First-principles data

We ran LDA on ZnSnO2 (space group P4mm) (remark: doubtful) and found that its average electron effective mass is 0.49 m_e. When lutetium orthotantalate (space group I-4m2) is calculated with r²SCAN (remark: doubtful), the average electron effective mass is 0.53 m_e. When K4Cl3Br (space group R-3m) (+1% biaxial strain in the (0001) plane) is calculated with r²SCAN, the average electron effective mass is 0.43 m_e. We ran optB88-vdW on ordered Sc0.25In0.25Al0.5N (space group I-4) and found that its average electron effective mass is 0.31 m_e. When Pb2HfTiO6 (space group Pmm2) is calculated with PBE (remark: doubtful), the average electron effective mass is 1.17 m_e. We ran WC on HfZr3O8 (space group Amm2) and found that its average electron effective mass is 0.82 m_e. When arsenic(III) iodide (space group R-3) is calculated with LAK, the average electron effective mass is 0.68 m_e. We ran PBEsol on LiAgCl2 (space group P4/mmm) and found that its average electron effective mass is 0.29 m_e. We ran r²SCAN on Al2ZrO5 (space group Cmcm) (+1.12% shear strain between [100] and [001]) and found that its average electron effective mass is 1.50 m_e. We ran PBEsol on MgSiAs2O8 (space group Amm2) (-1% uniaxial strain along [010]) and found that its average electron effective mass is 0.40 m_e. We ran PBE on CdHg5Te6 (space group C2) (+3% biaxial strain in the (001) plane) and found that its average electron effective mass is 0.38 m_e. When AuSbSSe (space group R3m) (at 4 GPa) is calculated with PBEsol (remark: doubtful: the gap is so narrow that the bands may be inverted), the average electron effective mass is 0.23 m_e. We ran rSCAN on Ge3Si3N8 (space group P-6) and found that its average electron effective mass is 0.37 m_e. We ran PBE on Ca2ZrSnO6 (space group Amm2) and found that its average electron effective mass is 0.41 m_e. When unstrained ZnS (hexagonal (C6v)) is measured, the electron mass is 0.28 m_e (single crystal). We ran PBE on 4H-zinc(II) sulfide (space group P63mc) (+1% biaxial strain in the (0001) plane) and found that its average electron effective mass is 0.17 m_e. We ran PBEsol on Hf4CoIr3Sb4 (space group P-43m) (+1.5% uniaxial strain along [111]) and found that its average electron effective mass is 1.81 m_e. We ran r²SCAN+rVV10 on ordered HfS0.5Se1.5 (space group P3m1) and found that its average electron effective mass is 0.48 m_e. When ordered WS0.5Se0.5Te (space group P3m1) (at 2 GPa) is calculated with LDA, the average electron effective mass is 0.41 m_e. When B2NP (space group P-6m2) (at 1 GPa) is calculated with BLYP+D3(BJ), the average electron effective mass is 0.13 m_e. When SrAl2TiO6 (space group R32) is calculated with PBEsol, the average electron effective mass is 1.39 m_e. When HfGe2SiO8 (space group P3m1) is calculated with r²SCAN, the average electron effective mass is 0.54 m_e. When Ba2Zr2Ti3O12 (space group R-3) (+4.5% uniaxial strain along [11-20]) is calculated with PBEsol, the average electron effective mass is 2.04 m_e. We ran PBE on ordered PbS0.25Se0.5Te0.25 (space group Pm) and found that its average electron effective mass is 0.53 m_e. As measured, GeBi4Te7 (P-3m1) has an electron mass of 0.27 m_e (conductivity mass, strongly degenerate n-type, reflectivity). When GeBi4Te7 (space group P-3m1) (+1.2% uniaxial strain along [11-20]) is calculated with rev-vdW-DF2, the average electron effective mass is 0.11 m_e. When ThHf2O6 (space group C2/m) is calculated with PBEsol (remark: doubtful), the average electron effective mass is 2.16 m_e. We ran PBE on MgSiO3 (space group C2/m) (+4.5% biaxial strain in the (001) plane, other dimensions held) and found that its average electron effective mass is 0.42 m_e. Measurements on GaSe (P63/mmc) find an electron mass of 0.5 m_e (hexagonal, in the basal plane). We ran SCAN on β-gallium(II) selenide (space group P63/mmc) (remark: doubtful) and found that its average electron effective mass is 0.13 m_e. When 2H-CuGaO2 (space group P63/mmc) (+3% biaxial strain in the (0001) plane, other dimensions held) is calculated with RPBE, the average electron effective mass is 0.45 m_e. Experimentally, Ga2O3 (alpha (corundum, rhombohedral), R-3c) has an electron mass of 0.297 m_e (film, in the basal plane, infrared ellipsometry). We ran r²SCAN on α-Ga2O3 (space group R-3c) (-2% uniaxial strain along [0001]) and found that its average electron effective mass is 0.25 m_e. We ran PBEsol on K4AgAuSbAs (space group Cm) (+1.5% biaxial strain in the (001) plane) and found that its average electron effective mass is 0.32 m_e. When PbZnSeTe (space group P3m1) is calculated with PBEsol, the average electron effective mass is 0.36 m_e. When ScAlNb2O8 (space group C222) (+1.2% biaxial strain in the (010) plane) is calculated with optB88-vdW (remark: doubtful), the average electron effective mass is 0.48 m_e.